DFT results

Compound & Symmetry & System & Functional & Volume [Å³ per atom] & observed \\
\hline
Mo$_{4}$Fe$_{4}$GeSi$_{3}$ & Pmn2$_{1}$, No. 31 & - & r²SCAN & 13.3 & - \\
Cs$_{3}$RbPb$_{2}$Sn$_{2}$ & Cc, No. 9 & - & r²SCAN+rVV10 & 46.9 & - \\
PtSnO & P$\bar{1}$, No. 2 & - & r²SCAN+rVV10 & 14.9 & - \\
GeTcO4 & P21/c & - & HSE06 & 10.1 & - \\
ZrNiCu$_{2}$ & Cmcm, No. 63 & - & r²SCAN & 14.0 & - \\
VCr$_{2}$C$_{2}$ & Cmcm, No. 63 & spin polarisation off & r²SCAN & 9.1 & VCr2C2 (Cmcm): volume = 9.27 Å³/atom (diffraction) \\
CuZrO$_{3}$ (copper zirconate) & Pc, No. 7 & - & r²SCAN & 11.3 & - \\
Sr$_{2}$Mn$_{2}$P$_{2}$NH & Cmcm, No. 63 & - & r²SCAN & 18.4 & - \\